## cubic double perovskite barium magnesium tungstate, uniaxial strain ∥ [001]: -4.5%
PBE results
remark: without LO-TO splitting
maximum zone-center phonon frequency (no LO-TO splitting): 816 cm-1
lab value: unstrained Ba2MgWO6 (Fm-3m): highest zone-centre phonon = 812 cm⁻¹ (powder, Raman)